At the PBEsol level, SnV2O6 in C2/c, #15 shows a calculated smallest direct gap of 0.364 eV.
According to r2SCAN, YTaO4 in P21, #4 has a calculated smallest direct gap of 3.772 eV. Experiment gives YTaO4 (C2/c) an optical gap of 5.0 eV (single crystal, absorption edge from Tauc plots of polarized transmittance).
At the r2SCAN+D3(BJ) level, Ga4Al4Te3SeS4 in P3m1, #156 (under uniaxial strain of -3% in the [11-20] direction) shows a calculated smallest direct gap of 0.918 eV.
At the GW (G₀W₀@r2SCAN) level, C2H12F6N6Ti in C2/m, #12 shows a calculated smallest direct gap of 7.076 eV.
At the WC level, Cs2GeI4 in I4/mmm, #139 shows a calculated smallest direct gap of 0.921 eV.
At the TASK level, Sb6SeTe8 in P3m1, #156 shows a calculated smallest direct gap of 0.405 eV.
At the r2SCAN+rVV10 level, PbMgSe2 in Pmmn, #59 shows a calculated smallest direct gap of 1.677 eV.
According to rVV10, HfTi4S10 in P-3m1, #164 (+3% equibiaxial strain in (0001), other strain components zero) has a calculated smallest direct gap of 0.276 eV.
According to DSH, BiSbO4 in I41/amd, #141 (at the lattice parameters of BiVO4) has a calculated smallest direct gap of 4.119 eV.
At the r2SCAN level, CsI3 in R-3m, #166 shows a calculated smallest direct gap of 2.379 eV. When CsI3 (Pnma) is measured, the band gap is 1.79 eV (single crystal).
At the ωB97X level, Cs5AuO2Te in P4/mmm (+0.75% uniaxial strain along [001]) shows a calculated smallest direct gap of 6.250 eV and a 50th-percentile optical transition energy of 11.92 eV.
At the r2SCANh level, Ba6SnO8 in Fm-3m, #225 shows a calculated smallest direct gap of 2.612 eV.
According to HSE06, SrPb2SnTe4 in P4/mmm has a calculated smallest direct gap of 1.229 eV and a hole effective mass m_h* harmonically averaged over directions of 0.177 m_0.
At the HSEsol level, zircon (ZrSiO4) (+1% biaxial strain parallel to (110)) shows a calculated smallest direct gap of 6.697 eV.
At the HSE06 level, Cs6OSe2 in P-3m1 shows a calculated smallest direct gap of 2.843 eV and a hole effective mass m_h* harmonically averaged over directions of 1.210 m_0.
At the revPBE0 level, Kr in Im-3m, #229 shows a calculated smallest direct gap of 9.632 eV. Experimentally, Kr (solid, Fm-3m) has a band gap of 11.62 eV (4.2 K, exciton absorption series limit).